LAK run on MAX-phase Ti₂GeC finished: E_f = -0.8 eV/atom
r2SCANh run on α-Sn₂Hg₃K₂S₈ finished: E_f = -0.7 eV/atom
r2SCAN+D4 run on half-Heusler ZnLiN finished: E_f = -0.4 eV/atom [measured: formation enthalpy -137 kJ/mol (powder, high-temperature oxide melt drop solution calorimetry)]
r2SCAN, corrected for spin-orbit coupling run on Pd3Pb (Pm-3m) finished: E_f = -0.3 eV/atom [measured: formation enthalpy -118 kJ/mol (give or take 0.032, by direct synthesis calorimetry)]
r²SCAN run on W₃Eu₂O₁₂ (#15) finished: E_f = -2.6 eV/atom
B3LYP run on Mn3O4 (I41/amd) finished: E_f = -2.1 eV/atom [measured: formation enthalpy -1380 kJ/mol (298 K, thermochemical tables)]
vdW-DF2 run on B2 TiCo (Pm-3m) finished: E_f = -0.4 eV/atom [measured: formation enthalpy -82.6 kJ/mol, or -0.428 eV/atom (298 K, direct synthesis calorimetry)]
HSE06+D3 run on YNiC2 (Amm2) finished: E_f = -0.4 eV/atom
B3LYP run on sulvanite (VCu₃S₄) finished: E_f = -0.8 eV/atom
revPBE+D3 run on spinel Cr₂CoO₄ (#227) (remark: D3 may have made this false) finished: E_f = -1.6 eV/atom [measured: formation enthalpy -1437.5 kJ/mol (298.15 K)]
rVV10 run on BiMn2O5 (Pbam) finished: E_f = -1.8 eV/atom
optB86b-vdW run on CdMg₃ (#194) finished: E_f = -0.1 eV/atom [measured: formation enthalpy -22.6 kJ/mol for CdMg3, or -0.0585 eV/atom (DO19)]
AM05 run on Ru₂CeSi₂ (#139) finished: E_f = -0.9 eV/atom
r²SCAN run on Cu2Sb-type Mn₂Sb finished: E_f = -0.2 eV/atom [measured: formation enthalpy -7.8 kcal/mol, or -0.113 eV/atom (298 K)]
BEEF-vdW run on perite BiPbO₂Cl finished: E_f = -1.3 eV/atom
GGA-PBEsol run on KF (#225) finished: E_f = -2.7 eV/atom [measured: formation enthalpy -567.3 kJ/mol (298 K)]
optB88-vdW run on beta-Ga₂O₃ finished: E_f = -2.0 eV/atom [measured: formation enthalpy -1089 kJ/mol (298.15 K)]
GGA-PBE run on scheelite-type BaWO4 (I41/a) finished: E_f = -2.7 eV/atom [measured: formation enthalpy -402 kcal/mol, or -2.91 eV/atom (298 K)]
LAK run on orthorhombic ScLaO₃ (#62) finished: E_f = -3.8 eV/atom
SCAN run on alpha-BeCl2 (Ibam) finished: E_f = -1.7 eV/atom [measured: formation enthalpy -490.8 kJ/mol (orthorhombic, 298 K)]
vdW-DF3-opt2 run on In₃CuK₂Se₆ (#15) finished: E_f = -0.7 eV/atom
RPBE run on Mn2Al3Si3O11(OH)3 (P21/m) finished: E_f = -2.1 eV/atom
GGA-PBE run on Cr₅TlSe₈ (#12) finished: E_f = -0.5 eV/atom
HSE run on chalcopyrite ZnGeP₂ finished: E_f = -0.3 eV/atom [measured: formation enthalpy -96.7 kJ/mol, or -0.251 eV/atom]